DFT results

monoclinic IrAsP (space group #14) was studied in DFT-HSE06, where its high-frequency dielectric constant ε_∞ equals 15.1, its refractive index (RI) equals 3.89, its linear birefringence equals 0.159, its normal-incidence reflectivity from ε_∞ equals 0.349 and its electronic polarisability equals 9.72 Å³ per formula unit.
CrGeON (space group Pmc21) was studied in r²SCAN and HSE06, where its high-frequency dielectric constant ε_∞ equals 9.37, its ionic dielectric constant equals 3.66, its refractive index (RI) equals 3.06, its linear birefringence equals 1.533, its normal-incidence reflectivity from ε_∞ equals 0.258 and its electronic polarisability equals 9.54 Å³ per formula unit.
Within r²SCAN and r²SCAN+rVV10, tetragonal Ag₄TiSe₄ (space group #121) (remark: has imaginary modes) is found to have a high-frequency dielectric constant ε_∞ of 7.85, a refractive index (RI) of 2.80, a linear birefringence of 0.056, a normal-incidence reflectivity from ε_∞ of 0.225, an electronic polarisability of 36.3 Å³ per formula unit and a maximum polar-mode LO frequency ω_LO of 315 1/cm.
Within DFT-r2SCAN, monoclinic TmTaO₄ (space group #13) is found to have a high-frequency dielectric constant ε_∞ of 4.33, an ionic dielectric constant of 12.1, a refractive index (RI) of 2.08, a linear birefringence of 0.079, a normal-incidence reflectivity from ε_∞ of 0.123 and an electronic polarisability of 8.92 Å³ per formula unit.
In2SeS2 (space group I41md) was studied in DFT-HSE06, where its high-frequency dielectric constant ε_∞ equals 4.65, its refractive index (RI) equals 2.16, its linear birefringence equals 0.048, its normal-incidence reflectivity from ε_∞ equals 0.134 and its electronic polarisability equals 19.8 Å³ per formula unit.
Within DFT-HSE06, trigonal Cs₂UCl₆ (space group #164) is found to have a high-frequency dielectric constant ε_∞ of 2.77, a refractive index (RI) of 1.66, a linear birefringence of 0.028, a normal-incidence reflectivity from ε_∞ of 0.062 and an electronic polarisability of 26.6 Å³ per formula unit.
Zn2FeSbO6 (space group R3) was studied in DFT-HSE06, where its high-frequency dielectric constant ε_∞ equals 4.48, its refractive index (RI) equals 2.12, its linear birefringence equals 0.031, its normal-incidence reflectivity from ε_∞ equals 0.128 and its electronic polarisability equals 13.6 Å³ per formula unit.
Within DFT-HSE06, B20 OsSi is found to have a high-frequency dielectric constant ε_∞ of 17.1, a refractive index (RI) of 4.13, a linear birefringence of 0.000, a normal-incidence reflectivity from ε_∞ of 0.372 and an electronic polarisability of 5.42 Å³ per formula unit.
β-berlinite (AlPO₄) was studied in DFT-HSE06, where its high-frequency dielectric constant ε_∞ equals 2.16, its refractive index (RI) equals 1.47, its linear birefringence equals 0.006, its normal-incidence reflectivity from ε_∞ equals 0.036 and its electronic polarisability equals 5.67 Å³ per formula unit. Experiment gives AlPO4 (P3221) an electronic permittivity of 2.32 (in the basal plane, optical value quoted from Weber's handbook). Experiment gives AlPO4 (berlinite) a refractive index of 1.529 (at 589 nm, single tabulated index).
M-type YTaO₄ was studied in DFT-r2SCAN, where its high-frequency dielectric constant ε_∞ equals 4.29, its ionic dielectric constant equals 14.4, its refractive index (RI) equals 2.07, its linear birefringence equals 0.119, its normal-incidence reflectivity from ε_∞ equals 0.122 and its electronic polarisability equals 9.19 Å³ per formula unit.
Within DFT-r2SCAN, HoNiSb (space group F-43m) is found to have a high-frequency dielectric constant ε_∞ of 16.7, an ionic dielectric constant of 2.96, a refractive index (RI) of 4.09, a linear birefringence of 0.000, a normal-incidence reflectivity from ε_∞ of 0.368 and an electronic polarisability of 12.5 Å³ per formula unit.
trigonal AgInMo₂O₈ (space group #164) was studied in DFT-HSE06, where its high-frequency dielectric constant ε_∞ equals 3.32, its refractive index (RI) equals 1.82, its linear birefringence equals 0.111, its normal-incidence reflectivity from ε_∞ equals 0.085 and its electronic polarisability equals 19.9 Å³ per formula unit.
SrCaTi2N4 (space group P4mm) was studied in DFT-r2SCAN, where its high-frequency dielectric constant ε_∞ equals 7.36, its ionic dielectric constant equals 21.8, its refractive index (RI) equals 2.71, its linear birefringence equals 0.153, its normal-incidence reflectivity from ε_∞ equals 0.213 and its electronic polarisability equals 18.1 Å³ per formula unit.
monoclinic YCrO₄F (space group #12) was studied in DFT-HSE06, where its high-frequency dielectric constant ε_∞ equals 3.14, its refractive index (RI) equals 1.77, its linear birefringence equals 0.066, its normal-incidence reflectivity from ε_∞ equals 0.078 and its electronic polarisability equals 10.4 Å³ per formula unit.
antiperovskite Rb3AuO (space group Pm-3m) was studied in DFT-HSE06, where its high-frequency dielectric constant ε_∞ equals 3.56, its refractive index (RI) equals 1.89, its linear birefringence equals 0.000, its normal-incidence reflectivity from ε_∞ equals 0.094 and its electronic polarisability equals 17.8 Å³ per formula unit.
orthorhombic BaAu₂GeS₄ (space group #23) was studied in r²SCAN and r²SCAN+rVV10, where its high-frequency dielectric constant ε_∞ equals 6.25, its ionic dielectric constant equals 5.36, its refractive index (RI) equals 2.50, its linear birefringence equals 0.251, its normal-incidence reflectivity from ε_∞ equals 0.184 and its electronic polarisability equals 30.0 Å³ per formula unit.
Within DFT-HSE06, tetragonal CaAg₂SiTe₄ (space group #121) is found to have a high-frequency dielectric constant ε_∞ of 6.91, a refractive index (RI) of 2.63, a linear birefringence of 0.001, a normal-incidence reflectivity from ε_∞ of 0.202 and an electronic polarisability of 40.9 Å³ per formula unit.
Within DFT-HSE06, cubic Li₂ZnGe (space group #216) is found to have a high-frequency dielectric constant ε_∞ of 20.3, a refractive index (RI) of 4.51, a linear birefringence of 0.000, a normal-incidence reflectivity from ε_∞ of 0.406 and an electronic polarisability of 11.7 Å³ per formula unit.
clinopyroxene CaZnGe₂O₆ (space group #15) was studied in DFT-r2SCAN, where its high-frequency dielectric constant ε_∞ equals 3.48, its ionic dielectric constant equals 6.61, its refractive index (RI) equals 1.87, its linear birefringence equals 0.043, its normal-incidence reflectivity from ε_∞ equals 0.091 and its electronic polarisability equals 12.9 Å³ per formula unit.
monoclinic LaBi₅O₉ (space group #8) was studied in DFT-r2SCAN (remark: has imaginary modes), where its high-frequency dielectric constant ε_∞ equals 5.66, its refractive index (RI) equals 2.38, its linear birefringence equals 0.094, its normal-incidence reflectivity from ε_∞ equals 0.167, its electronic polarisability equals 37.2 Å³ per formula unit and its maximum polar-mode LO frequency ω_LO equals 643 1/cm.
Within DFT-r2SCAN, monoclinic Lu(SeO₃)F (space group #14) is found to have a high-frequency dielectric constant ε_∞ of 3.48, an ionic dielectric constant of 7.31, a refractive index (RI) of 1.87, a linear birefringence of 0.152, a normal-incidence reflectivity from ε_∞ of 0.091 and an electronic polarisability of 8.40 Å³ per formula unit.
monoclinic Na₃AlF₆ (space group #14) was studied in DFT-HSE06, where its high-frequency dielectric constant ε_∞ equals 1.81, its refractive index (RI) equals 1.34, its linear birefringence equals 0.001, its normal-incidence reflectivity from ε_∞ equals 0.022 and its electronic polarisability equals 5.84 Å³ per formula unit. In the lab, it shows a refractive index of 1.35 (at 5000 nm) and a size of the birefringence of 0.001 (cryolite, single crystal, at 589 nm).
Within DFT-HSE06, trigonal RbScCr₂O₈ (space group #164) is found to have a high-frequency dielectric constant ε_∞ of 3.10, a refractive index (RI) of 1.76, a linear birefringence of 0.104, a normal-incidence reflectivity from ε_∞ of 0.076 and an electronic polarisability of 20.2 Å³ per formula unit.
Within r²SCAN+U and HSE06, orthorhombic Cs₂FeO₄ (space group #62) is found to have a high-frequency dielectric constant ε_∞ of 2.90, an ionic dielectric constant of 4.37, a refractive index (RI) of 1.70, a linear birefringence of 0.014, a normal-incidence reflectivity from ε_∞ of 0.068 and an electronic polarisability of 13.6 Å³ per formula unit.
rhombohedral Ba₂Zr₇O₁₆ (space group #148) was studied in DFT-HSE06, where its high-frequency dielectric constant ε_∞ equals 4.30, its refractive index (RI) equals 2.07, its linear birefringence equals 0.058, its normal-incidence reflectivity from ε_∞ equals 0.122 and its electronic polarisability equals 41.2 Å³ per formula unit.
SrGaSbO5 (space group C2/c) was studied in DFT-r2SCAN, where its high-frequency dielectric constant ε_∞ equals 3.50, its ionic dielectric constant equals 7.22, its refractive index (RI) equals 1.87, its linear birefringence equals 0.046, its normal-incidence reflectivity from ε_∞ equals 0.092 and its electronic polarisability equals 11.7 Å³ per formula unit.
tetragonal RbAuF₄ (space group #140) was studied in DFT-HSE06, where its high-frequency dielectric constant ε_∞ equals 2.18, its refractive index (RI) equals 1.48, its linear birefringence equals 0.054, its normal-incidence reflectivity from ε_∞ equals 0.037 and its electronic polarisability equals 7.67 Å³ per formula unit.
Within DFT-HSE06, InTe (space group R3m) is found to have a high-frequency dielectric constant ε_∞ of 8.24, a refractive index (RI) of 2.87, a linear birefringence of 0.154, a normal-incidence reflectivity from ε_∞ of 0.234 and an electronic polarisability of 12.1 Å³ per formula unit.
orthorhombic Cs₂AgF₄ (space group #64) was studied in DFT-HSE06, where its high-frequency dielectric constant ε_∞ equals 2.66, its refractive index (RI) equals 1.63, its linear birefringence equals 0.025, its normal-incidence reflectivity from ε_∞ equals 0.057 and its electronic polarisability equals 12.6 Å³ per formula unit.
Within DFT-HSE06, orthorhombic InSe (space group #58) is found to have a high-frequency dielectric constant ε_∞ of 10.3, a refractive index (RI) of 3.20, a linear birefringence of 0.584, a normal-incidence reflectivity from ε_∞ of 0.275 and an electronic polarisability of 9.48 Å³ per formula unit. Experimentally, InSe (phase not stated) has an electronic permittivity of 6.2 (in the basal plane).
monoclinic TcO₃F (space group #14) was studied in r²SCAN and r²SCAN+rVV10, where its high-frequency dielectric constant ε_∞ equals 3.56, its ionic dielectric constant equals 3.56, its refractive index (RI) equals 1.89, its linear birefringence equals 0.199, its normal-incidence reflectivity from ε_∞ equals 0.094 and its electronic polarisability equals 7.15 Å³ per formula unit.
BaNb4O11 (space group P6322) was studied in DFT-HSE06, where its high-frequency dielectric constant ε_∞ equals 5.18, its refractive index (RI) equals 2.28, its linear birefringence equals 0.084, its normal-incidence reflectivity from ε_∞ equals 0.152 and its electronic polarisability equals 30.1 Å³ per formula unit.